Calculated properties

Calculations on Co2VO5 (No. 15) with r²SCAN+U yield an atomic volume of 11.9 A^3/atom.

With r2SCAN meta-GGA, we obtain for Be2AlPN4 (No. 31) an atomic volume of 8.4 A^3/atom.

With r²SCAN+rVV10, we obtain for K2AsSe3(110) surface (No. 12) a γ_surf of 0.20 J/m².

Calculations on LiGaS2 (No. 29) with r²SCANh yield a calculated VBM–CBM gap of 4.35 eV. Measurements on LiGaS2 (orthorhombic Pna21) find a band gap of 4.15 eV (single crystal, optical absorption).

Calculations on Ag4PtSe3 (No. 15) with r²SCAN+rVV10 yield a calculated smallest direct gap of 0.58 eV.

With r2SCAN meta-GGA, we obtain for Y2Sc2ZrP3 (No. 11) (remark: the magnetic order is undecided) a magnetization M of 0.06 μ_B/atom.

With r2SCAN meta-GGA, we obtain for Y3Rh2Ge (No. 62) a volumetric mass density of 6.72 g/cm3, a decomposition energy ΔE_d (compound minus competing phases) of 94 meV/atom, an atomization energy per atom of 5.36 eV/atom and a DOS at the Fermi level of 0.59 per eV per atom.

With HSE06 hybrid DFT, we obtain for AlMo2(BO3)3 (No. 165) a magnetization M of 0.00 μ_B/atom.

Calculations on Sr4CoFeN4 (No. 11) with r2SCAN meta-GGA yield a volumetric mass density of 4.80 g/cm3, a decomposition energy ΔE_d (compound minus competing phases) of 51 meV/atom and an atomization energy per atom of 4.26 eV/atom.

Calculations on HoCr2O5 (P-1) with r²SCAN+U yield an enthalpy of formation of -2.74 eV/atom.

With r2SCAN meta-GGA, we obtain for LuMoO3 (Cmcm) an enthalpy of formation of -2.75 eV/atom.

With r2SCAN meta-GGA, we obtain for vacancy-ordered double perovskite Cs2SnCl6 (Fm-3m) a bulk elastic modulus of 12 GPa.